Simulation summary

Ca4As3 in I-43d
functional: DFT-HSE06
computed band-gap energy: 0.00 eV

NH4CsCl2 in I41/amd
functional: DFT-HSE06
computed band-gap energy: 5.83 eV

CuFrO in Cmcm
functional: DFT-HSE06
computed band-gap energy: 1.92 eV

VSrO3 in I4/mcm
functional: DFT-HSE06
computed band-gap energy: 1.47 eV

Tl3La2BiS6 in C2/m
functional: DFT-HSE06
computed band-gap energy: 1.85 eV

BaAgAuGeS4 in C2
functional: DFT-HSE06
computed band-gap energy: 1.50 eV

Rh2Sc3Y2 in C2/m
functional: DFT-r2SCAN
computed band-gap energy: 0.00 eV

Cs2LuF5 in C2/m
functional: DFT-HSE06
computed band-gap energy: 8.65 eV

GaBaLiAs2 in C2/m
functional: DFT-HSE06
computed band-gap energy: 0.83 eV

InAg2Te3 in Cc
functional: DFT-HSE06
computed band-gap energy: 0.00 eV

Bi3Ga4As in P-43m
functional: DFT-HSE06
computed band-gap energy: 0.00 eV

IrPdFeO6 in P-31c
functional: DFT-HSE06
computed band-gap energy: 0.00 eV

AlCaSiH in P3m1
functional: DFT-HSE06
computed band-gap energy: 0.89 eV

Bi2O2ICl in P4mm
functional: r2SCAN+rVV10
computed band-gap energy: 1.87 eV
measured: Bi2O2ICl (alloy, P4/nmm): band gap 1.86 eV (optical absorption edge)

Fe2MnCl8 in C2/m
functional: DFT-HSE06
computed band-gap energy: 2.90 eV

Al2AmSi2O8 in P-3c1
functional: DFT-HSE06
computed band-gap energy: 1.93 eV

Gd3CmZr4O14 in R-3m
functional: DFT-HSE06
computed band-gap energy: 4.17 eV

ScY2Li3Se6 in C2/m
functional: DFT-HSE06
computed band-gap energy: 2.30 eV

TlSrScBr6 in P-31c
functional: DFT-HSE06
computed band-gap energy: 3.75 eV

Ca2VPt7P3 in I-4m2
functional: DFT-r2SCAN
computed band-gap energy: 0.00 eV

KCrF3 in I4/mcm
functional: r2SCAN+U
computed band-gap energy: 1.99 eV

ULi2F6 in P-31m
functional: DFT-HSE06
computed band-gap energy: 3.66 eV

C5H6N2OSe in P21/c
functional: DFT-HSE06
computed band-gap energy: 3.21 eV

CuKO in I4/mmm
functional: DFT-HSE06
computed band-gap energy: 2.90 eV

RuTlCs2OF5 in I4mm
functional: DFT-HSE06
computed band-gap energy: 3.30 eV

Sc3Pd4In in P4/mmm
functional: DFT-r2SCAN
computed band-gap energy: 0.00 eV

Al2Tl2Sb2O7 in P-3m1
functional: DFT-HSE06
computed band-gap energy: 4.07 eV

TlSr2NbO6 in P21/c
functional: DFT-HSE06
computed band-gap energy: 3.51 eV

Cs2PbCrCl6 in I4/m
functional: DFT-HSE06
computed band-gap energy: 2.59 eV

AgRh2Ca3 in P4/mmm
functional: DFT-r2SCAN
computed band-gap energy: 0.00 eV

Ir2TiMg in Fm-3m
functional: DFT-r2SCAN
computed band-gap energy: 0.15 eV

Co4MgO8 in C2/m
functional: DFT-HSE06
computed band-gap energy: 2.45 eV